DFT results

Within HSE06, Ta₃W₃Cr₂ (space group Immm, orthorhombic) is found to have a formation energy of 0.2 eV per atom.
Within PET-OMAD-S (machine-learned potential), NbPtS₂TeSe (space group P1, triclinic) (P1-type order, 60% pairs of dissimilar atoms) (remark: doubtful: it includes the strain energy of another functional's geometry) is found to have a formation energy of -0.6 eV per atom.
MnPb₂ (space group I4/mcm, tetragonal) was studied in r2SCAN (remark: not the ground state), where its density of states within about 0.4 eV of the Fermi level equals 0.585 states/eV per atom, its spin polarisation near the Fermi level equals -33.32 % and its largest spin moment on one atom equals 4.220 μB.
Within PBEsol, Mg3HfIr8 (space group P3m1) is found to have a density of states within about 0.4 eV of the Fermi level of 0.632 states/eV per atom.
SnSb₃ (space group Pmm2, orthorhombic) was studied in WC (remark: doubtful: it includes the strain energy of another functional's geometry), where its formation energy equals 0.0 eV per atom.
CsRbH2 (space group P4/mmm) was studied in AM05, where its volume equals 25 Å³ per atom.
Within HSE06+D3(BJ), TiPt₃S₃Se₅ (space group P3m1, trigonal) is found to have a computed band gap of 0.0 eV.
Within WC, double perovskite Pb₂FeMoO₆ (remark: doubtful: it includes the strain energy of another functional's geometry) is found to have a formation energy of -1.5 eV per atom.
Within GAM, PtCu5In4 (space group P3m1) (remark: doubtful) is found to have a density of states within about 0.2 eV of the Fermi level of 0.397 states/eV per atom.
Mn4N (space group Pm-3m) was studied in BLYP (remark: doubtful), where its net magnetic moment equals 0.3 μB per atom. When it is measured, the net moment is 0.22 μB/atom (on a bulk sample).
Within r2SCAN, CdNb₂O₆ (space group C2/m, monoclinic) (ε_biax = -1.2% in the (001) plane) is found to have a median energy of the optical transitions of 7.747 eV, an energy relative to the unstrained cell of 3.059 meV/atom and a mean in-plane stress, positive in tension of -2.827 GPa.
Within r2SCAN+D3(BJ), C₂₀H₁₆Br₄FeS₈Se₈ (space group P1̄, triclinic) is found to have a volume of 16 Å³ per atom.
Ba₃HfMn₂O₉ (space group P3̄m1, trigonal) was studied in r2SCAN, where its volume equals 13 Å³ per atom.
Within HSE06, CrAl3 (space group I4/mmm) is found to have a net magnetic moment of 0.0 μB per atom.
Within LDA, Ta₄Cr₃C₇ (space group R3, rhombohedral) (magnetic ordering: UUD) (remark: doubtful) is found to have a net magnetic moment of 0.0 μB per atom.
Ti₃NiS₆ (space group R3̄, rhombohedral) (ε_biax = +0.8% in the (0001) plane) was studied in PBEsol+DMFT, where its computed band gap equals 0.0 eV. Experiment gives unstrained Ni0.3333TiS2 (alloy) a band gap of 0 eV (a metal, no gap).